First-principles data

We ran PBEsol on MgHg2Zn2Se5 (space group I-4m2) and found that its volume is 25.6 Å³/atom. When ordered Mg0.5Zn0.5RuGa (space group P-3m1, no. 164) is calculated with HSE06, the volume is 14.3 Å³/atom. We ran PBEsol on PbGe3Te8 (space group P422, no. 89) and found that its volume is 28.1 Å³/atom. When YSrNO (space group P4/mmm, no. 123) is calculated with MACE-MPA-0 (machine-learned potential), the volume is 16.1 Å³/atom. We ran r2SCAN+SOC on RuO2 (space group P42/mnm, no. 136) (-2.25% isotropic strain within the (001) plane) and found that its volume is 10.1 Å³/atom. When unstrained RuO2 (P42/mnm) is measured, the volume is 10.46 Å³/atom (diffraction). When ordered Hf0.25Zr0.75GaSb (space group I4mm, no. 107) is calculated with PBEsol, the volume is 21.0 Å³/atom. When 4H-SiC (+1.5% isotropic strain within the (10-10) plane) is calculated with EDIP (force field), the volume is 10.6 Å³/atom. Experimentally, unstrained SiC (R3m) has a volume of 10.35 Å³/atom (diffraction). We ran WC on InZnAsSe (space group R3m, no. 160) and found that its volume is 26.1 Å³/atom.